Compound, Space group, Case, Functional, Remark, Result, experimental value
ordered Zr1.5Ti0.5CSn, P3m1, +2.4% uniaxial deformation along [11-20], DFT-r2SCAN, -, lattice constant a 3.335 Å; lattice constant c 14.34 Å; density 6.914 g/cm³; mean distance to the nearest neighbour 2.446 Å; shortest distance from Ti to its first shell of neighbours 2.172 Å; longest distance from Ti to its first shell of neighbours 2.219 Å, -
V4Pt5Pd, P4/mmm, -, MS1, -, density of states within about 0.2 eV of the Fermi level 0.655 states/eV per atom, -
strontium orthovanadate, R-3m, -, DFT-r2SCAN, doubtful, hole mass (harmonic mean over directions) 2.172 m_e, -
NpRh2Ge2, I4/mmm, +1.5% biaxial strain in the (110) plane, DFT-PBEsol, -, strain normal to the (110) plane -0.812 %, -
bismuth, Pnma, at 6 gigapascals, DFT-r2SCAN, doubtful, density of states within about 0.2 eV of the Fermi level 0.466 states/eV per atom; mean Fermi velocity 11.97 10⁵ m/s, -
YRh2Al2, I4/mmm, -, DFT-HSE06, -, lowest optical phonon at the zone centre (negative if imaginary) 105.0 cm⁻¹, -
Fe5 Tl1, P4/mmm, -, PET-OMat-S (machine-learned potential), -, volume 13.6 Å³/atom, -
In2Al2SbAs3, P3m1, -, vdW-DF-C09, -, formation energy -0.23 eV/atom, -
C6H10N22O4, P-1, at 1.5 GPa, PET-OMAD-S+D3(BJ) (machine-learned potential), -, volume 8.8 Å³/atom, "C6H10N22O4 (P-1) at ambient pressure: volume 10.11 Å³/atom (173 K, diffraction)"
Ga1 In1 S2 Se1, Cm, -, PET-OMat-S (machine-learned potential), -, formation energy -0.57 eV/atom, -
Co1 Pd1, R-3m, at 3 gigapascals, DFT-r2SCAN, -, density of states within about 0.2 eV of the Fermi level 0.970 states/eV per atom; mean Fermi velocity 3.975 10⁵ m/s; spin polarisation near the Fermi level -74.07 %; largest spin moment on one atom 2.103 μB, "Co0.5Pd0.5 (alloy, Fm-3m) at ambient pressure: ordered moment 1.97 μB (for Co, magnetic diffuse neutron scattering)"
Pt2ZnAl2, P-3m1, at 8 GPa, HSEsol, -, density of states within about 0.2 eV of the Fermi level 0.245 states/eV per atom; shear modulus (Hill average) 75.26 GPa; Young's modulus (Hill average) 201.1 GPa; elastic constant C11 294.3 GPa; elastic constant C12 154.9 GPa; elastic constant C13 149.2 GPa, -
Pb4 Se2 Sn1 Te3, Imm2, under biaxial strain of +4.5% in the (010) plane, GFN1-xTB (tight binding), -, "energy relative to the unstrained cell 66.54 meV/atom; mean in-plane stress, positive in tension 5.893 GPa", -
AgSnSb, F-43m, -, sX-LDA, -, volume 25.7 Å³/atom, -
HgCN2, P21/c, -1.5% biaxial strain in the (001) plane, DD-r2SCANH, -, onset of strong absorption (10 per μm) 4.596 eV; reflectance at 589 nm 12.96 %; refractive index at 589 nm 2.125; extinction coefficient at 589 nm 0.000; refractive index at 193 nm 1.963; extinction coefficient at 193 nm 1.045, -
Cs2 F6 Ru1, Fm-3m, -, AM05, -, net magnetic moment 0.22 μB/atom, -